DFT results

When ZnCd2MgSe4 in R3m, rhombohedral is calculated with DFT-LDA, the cell volume per atom is 25.4 Å³/atom.
When Sn2Ge4SiC in Fmm2 (+2.4% uniaxial strain along [001]) is calculated with GFN1-xTB (tight binding), the cell volume per atom is 22.2 Å³/atom.
We ran r²SCAN on Cd4TeO3 in P-43m, cubic and found that its cell volume per atom is 19.8 Å³/atom.
We ran GGA-PBEsol on NbTaSn2O7 in Cm, monoclinic and found that its cell volume per atom is 13.8 Å³/atom.
When shcherbinaite (vanadium pentoxide) (-1% biaxial strain in the (001) plane) is calculated with r²SCAN, the cell volume per atom is 12.8 Å³/atom. Experiment gives unstrained V2O5 (Pmmn) a volume of 12.91 Å³/atom (diffraction).
When ZnCd5Te6 in P31m is calculated with r²SCAN, the cell volume per atom is 34.1 Å³/atom.
When MoHf2 in P-3m1, trigonal is calculated with SevenNet-l3i5 (machine-learned potential), the cell volume per atom is 19.7 Å³/atom.
We ran GGA-PBEsol on Al2GaIn5O12 in P1, triclinic and found that its cell volume per atom is 11.5 Å³/atom.
When Sn2Ge4Si3C3 in Cm, monoclinic is calculated with r²SCAN, the cell volume per atom is 18.0 Å³/atom.
When Ga6N5As in P31m, trigonal is calculated with GGA-PBEsol, the cell volume per atom is 12.8 Å³/atom.
We ran GGA-PBEsol on PbSrBa2S4 in P2/m, monoclinic and found that its cell volume per atom is 28.9 Å³/atom.
We ran GGA-PBEsol on MgScZr in P4/nmm and found that its cell volume per atom is 22.6 Å³/atom.
When NaNCO in R3m (at 5 GPa) is calculated with GGA-PBEsol, the cell volume per atom is 12.3 Å³/atom. Experimentally, NaNCO (R3m) at ambient pressure has a volume of 13.93 Å³/atom (diffraction).
We ran mBEEF on chalcopyrite beryllium silicon nitride in I-42d, tetragonal (+1% biaxial strain in the (110) plane) and found that its cell volume per atom is 8.4 Å³/atom. In experiments on unstrained BeSiN2 (Pna21), the volume is 8.36 Å³/atom (diffraction).
When Sn4PbGeSi2 in Cm is calculated with GGA-PBEsol, the cell volume per atom is 29.6 Å³/atom.
We ran PET-OMat-S (machine-learned potential) on Ti3NbPd2 in P4/mmm and found that its cell volume per atom is 16.4 Å³/atom.